Computed values

Compound & Symmetry & Case & Theory & Remark & Result & measured \\
\hline
Ho$_5$Ni$_2$In$_4$ & Pbam & - & DFT-PBE & - & energy of formation -0.53 eV per atom & - \\
TaSbO$_5$ & I4mm & - & DFT-PBEsol & - & mean electron mass 0.92 electron masses & - \\
RuCo$_2$Ni$_2$Si$_{10}$ & R3m & - & PET-OMat-S (machine-learned potential) & - & lowest optical phonon at the zone centre (negative if imaginary) 57.26 cm⁻¹ & - \\
HfSiC2 & Cm & +1.2% shear strain between [001] and [010] & DFT-PBEsol & doubtful & mean electron mass 0.73 electron masses & - \\
orthorhombic tridymite (SiO$_2$) & C222$_1$ & (001) biaxial strain, ε = -2% & PBE+D3(BJ) & - & volume 13.0 Å³ per atom & unstrained SiO2 (C2221): volume 15.08 Å³/atom (diffraction) \\
ordered Sn$_{0.5}$Ge$_{0.5}$O & P4/nmm & - & vdW-DF-cx & doubtful: it includes the strain energy of another functional's geometry & energy of formation -1.33 eV per atom & - \\
AlIn$_4$GaTe$_3$Se$_3$ & - & 2D sheet & DFT-r2SCAN & - & lattice constant a 7.106 Å; lattice constant b 12.32 Å; mean distance to the nearest neighbour 2.591 Å; height between the outermost atoms 5.485 Å; shortest distance from Ga to its first shell of neighbours 2.519 Å; longest distance from Ga to its first shell of neighbours 2.719 Å & - \\
NaLaSn$_2$O$_6$ & Fm$\bar{3}$m & - & DFT (LDA) & - & energy of formation -2.35 eV per atom & - \\
L10 FeNi & P4/mmm & under 10 GPa pressure & DFT-PBEsol & - & lattice constant a 2.434 Å; lattice constant c 3.483 Å; density 9.216 g/cm³; mean distance to the nearest neighbour 2.434 Å; mean distance from the Ni site to its 12 nearest neighbours 2.444 Å & FeNi (tetrataenite, P4/mmm) at ambient pressure: density 8.28 g/cm³; FeNi (tetrataenite, tetraauricupride type, P4/mmm) at ambient pressure: a = 2.533, c = 3.582 Å (primitive tetragonal cell, Z=1) \\
rhombohedral Bi & R-3m & - & DFT-r2SCAN & - & volume 36.6 Å³ per atom & volume 35.38 Å³/atom (diffraction) \\
ferroelectric LiNbO$_3$ & - & - & HSE06@PBE & - & computed band gap 5.46 eV & band gap 4.0 eV (approximate value) \\
RhCo$_4$Ni & P3m1 & +2.25% [1$\bar{1}$00] uniaxial strain & DFT-PBEsol & - & volume 11.2 Å³ per atom & - \\
ordered Sn$_{0.125}$Ge$_{0.625}$Si$_{0.25}$ & R3m & - & GFN1-xTB (tight binding) & - & density of states within about 0.2 eV of the Fermi level 0.062 states/eV per atom & - \\
AgInSeS & I2$_1$2$_1$2$_1$ & - & DFT-PBE & - & volume 26.9 Å³ per atom & - \\
CsSnIBr$_2$ perovskite & P4/mmm & -1% [110] uniaxial strain & DFT-r2SCAN & - & energy relative to the unstrained cell 0.339 meV/atom; uniaxial stress, positive in tension -0.239 GPa & - \\
ordered Sn$_{0.125}$Si$_{0.875}$C & P3m1 & +2.4% biaxial strain parallel to (0001), zero out-of-plane strain & DFT-r2SCAN & - & hole mass (harmonic mean over directions) 0.622 m_e; energy relative to the unstrained cell 21.38 meV/atom; mean in-plane stress, positive in tension 12.28 GPa & - \\
Li2CuCoO3 & P42/mnm & - & DFT-r2SCAN & - & net moment 0.29 μB per atom & - \\
WMoIrPt & Pmm2 & - & rSCAN & - & computed band gap 0.00 eV & - \\
Al3PAs2 & Imm2 & - & DFT-PBEsol & - & density 3.292 g/cm³; mean distance to the nearest neighbour 2.400 Å; lattice constant a 3.966 Å; lattice constant b 11.89 Å; lattice constant c 5.601 Å; mean distance from the Al site to its 4 nearest neighbours 2.427 Å & - \\
SnTeO$_4$ & Cmmm & - & DFT-PBEsol & - & computed smallest direct gap 1.736 eV & - \\
ordered Ta$_{0.8}$Nb$_{0.2}$P & P$\bar{6}$m2 & - & PET-MAD-S 1.6 (machine-learned potential) & without LO-TO splitting & top optical phonon 417 cm⁻¹ & - \\
L12 FeNi$_3$ & Pm$\bar{3}$m & - & DFT-r2SCAN & - & volume 10.8 Å³ per atom & volume 11.14 Å³/atom (diffraction) \\
NbOsCo$_3$Cu$_3$ & P$\bar{4}$m2 & - & BLYP & - & net moment 0.37 μB per atom & - \\
CoCu$_3$Al$_4$ & P3m1 & - & DFT-PBE & - & net moment 0.13 μB per atom & - \\